Calculated properties

Compound & Space group & System & measured & Theory & Calculated energy band gap [eV] \\
\hline
In2AlP2As & Imm2 & in the unit cell of In2GaP2As & - & PBE0@PBE & 2.35 \\
Hf2ZrTaSe8 & P2/m & - & - & PBE+D3(BJ) & 0.00 \\
MnFePd3Ni3 & P-4m2 & - & - & SCAN & 0.00 \\
Sc3InN4 & R-3m & - & - & DFT-LDA & 0.54 \\
HfZrTaO6 & P-3m1 & P-3m1 configuration, 0% heteroatomic pairs & - & DFT (PBE) & 0.00 \\
PdTa2S3Se3 & - & ultrathin sheet, uniaxial ΔL/L0 = +1.2% along the in-plane direction orthogonal to a shortest lattice vector & - & DFT (PBEsol) & 0.00 \\
Ti5VC4 & P-3m1 & - & - & PBE+SOC & 0.00 \\
PbHgS2 & R-3m & pressurized to 2 GPa & - & DFT (PBEsol) & 0.00 \\
Ta3NbO10 & Amm2 & - & - & DFT (r2SCAN) & 3.05 \\
ZnS & P63mc & input structure: variant 1 in space group P63mc & ZnS (zinc blende, F-43m): band gap = 3.68 eV (direct, bulk) & HSE06@PBE & 3.41 \\
CdZn3S3Se & P3m1 & - & - & DFT (PBEsol) & 1.35 \\
zinc-blende GaN & - & (001)-plane biaxial strain: +2.4% & unstrained GaN (cubic, F-43m): band gap = 3.23 eV (300 K) & HSE06@PBE & 2.71 \\
RbLiF2 & C2/c & +0.8% uniaxial strain parallel to [100] & - & HSE06@PBE & 8.62 \\
YScInN3 & Imm2 & - & - & HSE03 & 2.05 \\
Cs2HF & R-3m & +2.4% uniaxial strain parallel to [0001] & - & HSE06@PBE & 4.11 \\
InAlSb2 & R3m & pressurized to 8 GPa & - & PBE0@PBE & 1.91 \\
NiAuSn8 & C222 & (001)-plane biaxial strain: +2% & - & DFT-LDA & 0.00 \\
W2S3Se & P3m1 & - & - & HSE06@PBE & 1.26 \\
HfGeSi4N8 & I-4 & (001)-plane biaxial strain: -4.5% & - & PBE0@PBE & 4.61 \\
GeBi2Se4 & - & ultrathin sheet & - & hybrid DFT (HSE06) & 0.34 \\
In2GeSiO7 & Cm & +2% biaxial strain in the (010) plane, other dimensions held & - & HSE06@PBE & 3.93 \\
TaNb2CN2 & C2/m & - & - & DFT (r2SCAN) & 0.00 \\
GaAlN2 & P3m1 & +1% biaxial strain in the (0001) plane & - & PW91 & 2.81 \\
rock-salt LiBr & - & - & band gap = 7.6 eV (rock salt, mostly low-temperature values) & GW (G₀W₀@PBE) & 7.44 \\
AuAlS2 & P4/mmm & - & - & DFT-LDA & 0.00 \\
SnGe2Si3N8 & Pm & at 15 GPa & - & HSE06@PBE & 4.04 \\
Ba3WO6 & R-3 & +0.8% biaxial strain in the (0001) plane & - & DFT (PBEsol) & 3.03 \\
Ba2ZrSnO6 & Fm-3m & - & BaZr0.5Sn0.5O3 (alloy, Pm-3m): band gap = 4.2 eV (UV-vis diffuse reflectance at room temperature) & revPBE & 4.41 \\
HfZr3N4 & Cmmm & - & - & MS2 & 0.00 \\
Ca2SnZrO6 & Fm-3m & pressurized to 10 GPa & - & PBE0@PBE & 6.62 \\
HfZrCN & Cm & +1.6% uniaxial strain along [100] & - & DFT-LDA & 0.00 \\
InGaO3 & R32 & - & InGaO3 (β-Ga2O3 type, C2/m): band gap = 3.3 eV (approximate) & WC & 1.58 \\